| Crystal | Symmetry | Method | Remark | Result | experimental value |
|---|---|---|---|---|---|
| Sc5Pb3 | P63/mcm | r2SCANh | - | lattice parameter along the a axis 8.488 Å; lattice constant c 6.188 Å | a = 8.467, c = 6.158 Å (diffraction) |
| Th3P4-type La3Se4 | - | vdW-DF-cx | - | lattice parameter along the a axis 8.981 Å | a = 9.06 Å (diffraction) |
| V5Si3 | I4/mcm | HSEsol | - | lattice parameter along the a axis 9.242 Å; lattice constant c 4.639 Å | a = 9.429, c = 4.756 Å (diffraction) |
| type-I clathrate Ba4Au3Ge20 | - | revTPSS | - | lattice parameter along the a axis 10.789 Å | a = 10.797 Å (clathrate type I, 298 K) |
| Tl4Ta2S11 | P-1 | GGA-PBE | - | lattice parameter along the a axis 8.231 Å; cell parameter along the b axis 9.210 Å; lattice constant c 13.499 Å; unit-cell parameter α 72.29 degrees; β 89.26 degrees; unit cell angle ∠(a, b) 84.86 degrees | - |
| Cs2AgSbCl6 double perovskite | Fm-3m | LDA | - | lattice parameter along the a axis 10.383 Å | a = 10.701 Å (powder X-ray diffraction) |
| WCl4 | C2/m | rVV10 | - | lattice parameter along the a axis 11.709 Å; cell parameter along the b axis 6.526 Å; lattice constant c 8.113 Å; β 131.43 degrees | a = 11.782, b = 6.475, c = 8.062 Å (single crystal, single-crystal X-ray diffraction, on the paper's own axes) |
| spinel ZnCr2O4 | - | AM05 | - | lattice parameter along the a axis 8.272 Å | a = 8.313 Å (spinel) |
| SrSn2Se4 | Fdd2 | MS2 | it relaxed far from the starting structure | lattice parameter along the a axis 21.160 Å; cell parameter along the b axis 21.311 Å; lattice constant c 15.006 Å | a = 21.892, b = 21.893, c = 13.547 Å (293 K, diffraction, on the paper's own axes) |
| B2 HfRu | - | r²SCAN | - | lattice parameter along the a axis 3.226 Å | a = 3.233 Å (diffraction) |
| stannite-type Cu2CoSnS4 | - | PBE+D3 | D3 may have made this false | lattice parameter along the a axis 5.345 Å; lattice constant c 10.562 Å | a = 5.396 Å (tetragonal) |
| Cu2MnAl Heusler alloy | - | r2SCAN+D3 | - | lattice parameter along the a axis 5.868 Å | a = 5.937 Å (L2_1 Heusler) |
| tetragonal BiOI | P4/nmm | B3LYP | it relaxed far from the starting structure | lattice parameter along the a axis 4.047 Å; lattice constant c 14.276 Å | a = 3.985, c = 9.129 Å (PbFCl type) |
| KInS2 | C2/c | HSE06+D3 | - | lattice parameter along the a axis 10.876 Å; cell parameter along the b axis 10.874 Å; lattice constant c 14.864 Å; β 103.21 degrees | - |
| Sr3Cu2Sc2O5S2 | I4/mmm | r²SCAN | - | lattice parameter along the a axis 4.068 Å; lattice constant c 25.936 Å | a = 4.076, c = 25.985 Å (diffraction) |
| tetragonal scheelite BiVO4 | - | revPBE+D3 | - | lattice parameter along the a axis 5.134 Å; lattice constant c 11.681 Å | a = 5.147, c = 11.722 Å (tetragonal scheelite type) |